Crystal, Space group, Case, Theory, Remark, Result, expt.
orthorhombic KScO₂, "Pna2₁, #33", -, r2SCAN, -, V/N 18.1 Å^3/atom, -
tetragonal YPd₆In, "P4/mmm, #123", -, PBE, -, magnetic moment 0.00 μB per atom, -
rhombohedral CsYCdTe₃, "R3m, #160", -, r2SCAN, -, density 5.16 g/cm^3; formation energy with respect to competing phases 38 meV per atom; energy of cohesion 3.40 eV per atom, -
Sr3Ga4O9, P-1, -, r2SCAN, -, magnetic moment 0.00 μB per atom, -
orthorhombic Mn₂GeO₅, "Pmmn, #59", -, r2SCAN+U+rVV10, -, E_f -1.83 eV per atom, -
monoclinic AgMnO₂, "C2/m, #12", start: HSE06, G0W0@HSE06, -, G0W0 quasiparticle band gap with an HSE06 starting point 2.74 eV; minimum spin-conserving direct band gap (HSE06+G0W0) 2.91 eV; splitting between majority- and minority-spin conduction band edges in HSE06-based G0W0 0.00 eV; exchange splitting of the valence band maximum from G0W0 on top of HSE06 0.00 eV, "band gap = 1.43 eV (powder, indirect optical transition)"
tetragonal LiCd₂AlS₄, "I4̄2m, #121", -, HSEsol, -, calculated band gap 3.37 eV, -
wolframite-type gallium niobate, -, -, HSE06, -, calculated direct band gap 4.80 eV, -
Nb₂CP MAX phase, -, -, PBE, -, magnetic moment 0.00 μB per atom, -
Mg2MnAs2, P-3m1, -, r2SCAN, -, E_f -0.57 eV per atom, -
tetragonal Pr₂Ti₂O₅S₂, "I4/mmm, #139", -, HSE06, 4f levels left out, calculated direct band gap 2.05 eV, -
monoclinic AgAs₂O₆, "C2/m, #12", -, r2SCAN, -, density 5.93 g/cm^3; energy of cohesion 3.89 eV per atom, -
tetragonal TiTa₂NbS₂, "P4mm, #99", -, r2SCAN+rVV10, -, magnetic moment 0.00 μB per atom, -
LuOs2Si2, I4/mmm, -, PBEsol, -, E_f -0.69 eV per atom, -
orthorhombic SrIn₂Se₄, "Cccm, #66", -, r2SCAN, -, density 5.04 g/cm^3; formation energy with respect to competing phases 10 meV per atom; energy of cohesion 3.59 eV per atom, -
tetragonal CoRuO₄, "I4₁md, #109", -, r2SCAN, -, density 6.54 g/cm^3; energy of cohesion 4.91 eV per atom; N(EF) 0.36 per eV per atom, -
orthorhombic Mg₂PtSe₄, "Imma, #74", spin-paired calculation, r2SCAN, -, density 5.72 g/cm^3; energy of cohesion 3.64 eV per atom; N(EF) 0.052 per eV per atom, -
rhombohedral TlPb₂ScS₄, "R3̄m, #166", -, r2SCAN+rVV10, -, V/N 25.0 Å^3/atom, -
tetragonal K₂RuN₂, "I4/mmm, #139", -, PBE, -, magnetic moment 0.00 μB per atom, -
Rb3LuBr6, P21/c, -, PBE, -, density 3.72 g/cm^3; formation energy with respect to competing phases -34 meV per atom; energy of cohesion 3.31 eV per atom, -
LaFe3(BO3)4, R32, -, r2SCAN+U, -, V/N 10.3 Å^3/atom, volume = 10.09 Å³/atom (diffraction)
Tl3PS4, P-1, -, r2SCAN+rVV10, -, density 6.23 g/cm^3; formation energy with respect to competing phases 13 meV per atom; energy of cohesion 3.36 eV per atom, "Tl3PS4 (K3PS4 type, Pnma): density = 6.04 g/cm³ (X-ray density, X-ray diffraction)"
rhombohedral Bi₂SnTe₄, "R3̄m, #166", -, HSEsol, -, V/N 32.7 Å^3/atom, -
GdAuGe, P-6m2, -, r2SCAN, -, density 11.06 g/cm^3; formation energy with respect to competing phases 31 meV per atom; energy of cohesion 4.63 eV per atom; N(EF) 0.21 per eV per atom, -